DFT results

formula	space group	case	theory	volume [Å³/atom]	observed
BeZn4S5	I-4m2	-1.2% biaxial strain in the (001) plane	HSE06	19	-
CaPd2Sn	R-3m	-	r2SCAN	21	-
BaMgAl	I4/mmm	+1% uniaxial strain along [110]	r2SCAN	32	-
In4GaP4As	I-4m2	at 1 GPa	GFN1-xTB (tight binding)	25	-
ScZrN2	P4/mmm	-0.5% uniaxial strain along [110]	r2SCAN	12	-
La4Pt	P2/m	-	GAM	38	-
Y2ZnIn	Fm-3m	+0.5% biaxial strain in the (110) plane	PBEsol	24	-
Ir2Zn3	P-3m1	-	PBEsol	15	-
CaYB4	P6/mmm	-	optB88-vdW	12	-
LaRh2Si2N	I4/mmm	-	HISS	16	-
V3Cu2	I4/mmm	-	r2SCAN+D3(BJ)	12	-
gamma-CsPbI3	Pnma	-1.6% uniaxial strain along [100]	r2SCAN	46	unstrained CsPbI3 (Pnma): volume = 47.46 Å³/atom (295 K, diffraction)
SrRuSi3	I4mm	-	OFR2	18	-
Sr3SSe2	P-3m1	-	PBEsol	29	-
YScAu2Ge2	P3m1	+1.6% biaxial strain in the (0001) plane	PET-OMat-S (machine-learned potential)	20	-
In3GaAlAs5	Cm	-	PBEsol	26	-
Sr2ScNbO6	C2/m	-	HSE06	13	-
AlB2-type NbB2	-	-0.8% biaxial strain in the (10-10) plane	PBEsol+SOC	9	-
LaTiAs2	R-3m	-	HSE06	22	-
Ca3MgCuAg	I4/mmm	-	PET-OMat-S (machine-learned potential)	27	-
Ge2Bi2S5	R3m	-	r2SCAN+rVV10	24	-
Mo2Ru	Fd-3m	-	MACE-MPA-0 (machine-learned potential)	15	-
MgHg2Zn2Te5	I-4m2	-	HSE06	32	-
TeSeO6	R-3	-	r2SCAN+D3(BJ)-ATM	10	-